Measurements on unstrained MgO (Fm-3m) find an electronic permittivity of 2.95 (square of refractive index) and a refractive index of 1.736 (mean index). According to DFT-PBEsol, periclase (magnesia) (biaxial ε∥ = +4.5%, (111) plane) has an average high-frequency dielectric constant of 3.280, a directionally averaged long-wavelength refractive index of 1.811 and a ne − no of -0.022.
According to PBE+D3(BJ), AlB3N2P2 (space group Pmm2, #25) (remark: doubtful) has an average high-frequency dielectric constant of 12.56 and a directionally averaged long-wavelength refractive index of 3.545.
Experiment gives unstrained ZnTe (sphalerite, F-43m) an electronic permittivity of 7.28. Experiment gives unstrained ZnTe (zincblende, F-43m) a refractive index of 2.8 (at 1030 nm). At the DFT-PBEsol level, hexagonal zinc telluride (space group P63mc, #186) ((0001) in-plane biaxial strain of +3%, no out-of-plane cell relaxation) (remark: doubtful) shows an average high-frequency dielectric constant of 9.064 and a directionally averaged long-wavelength refractive index of 3.011.
When ZnO (P63mc) is measured, the electronic permittivity is 3.7 (optical frequencies). At the DFT-PBE level, zincite (zinc(II) oxide) (remark: doubtful) shows an average high-frequency dielectric constant of 5.104.
In experiments on unstrained CdS (P63mc), the electronic permittivity is 5.24 and the refractive index is 2.32. According to DFT-PBEsol, greenockite (cadmium(II) sulfide) (biaxial ε∥ = -0.75%, (0001) plane) (remark: doubtful) has an average high-frequency dielectric constant of 6.410 and a directionally averaged long-wavelength refractive index of 2.532.
According to DFT-PBEsol, rubidium cadmium bromide (space group P63mc, #186) has an average high-frequency dielectric constant of 3.477, a directionally averaged long-wavelength refractive index of 1.865 and a ne − no of 0.037.
At the r²SCAN+D3(BJ) level, ordered AlP0.5As0.5 (space group P3m1, #156) (+2% strain applied along the [0001] axis) shows an average high-frequency dielectric constant of 7.744.
In the lab, unstrained InP (F-43m) shows an electronic permittivity of 9.6 (300 K). According to DFT-r2SCAN, wurtzite indium(III) phosphide (space group P63mc, #186) (uniaxially strained by +2% along [0001], zero transverse strain) (remark: doubtful) has an average high-frequency dielectric constant of 9.595.
According to DFT-r2SCAN, ordered Mg0.5Zn0.5O (space group R-3m, #166) ((0001) in-plane biaxial strain of -4.5%, no out-of-plane cell relaxation) has an average high-frequency dielectric constant of 3.592.
In the lab, unstrained LiCl (Fm-3m) shows an electronic permittivity of 2.78 and a refractive index of 1.662 (at 589 nm, 298 K). According to PBE+D2, B1 lithium chloride (biaxial ε∥ = +0.8%, (110) plane) has an average high-frequency dielectric constant of 3.002 and a directionally averaged long-wavelength refractive index of 1.733.
In experiments on unstrained GeO2 (P42/mnm), the electronic permittivity is 4.4 (along c). In experiments on unstrained GeO2 (amorphous), the refractive index is 1.607 (at 589 nm). At the DFT (LDA) level, ideal beta-cristobalite germanium oxide (space group Fd-3m, #227) (lattice parameters set to TiO2 values) (remark: doubtful) shows an average high-frequency dielectric constant of 2.877 and a directionally averaged long-wavelength refractive index of 1.696.
When unstrained CaTiO3 (Pnma) is measured, the electronic permittivity is 6 (300 K). When unstrained CaTiO3 (perovskite, Pnma) is measured, the refractive index is 2.34 (mean index) and the size of the birefringence is 0.017 (at 589 nm). At the DFT-PBE level, calcium titanium oxide (space group Pm-3m, #221) (lattice parameters set to SrTiO3 values) shows an average high-frequency dielectric constant of 6.219, a directionally averaged long-wavelength refractive index of 2.494 and a ne − no of 0.000.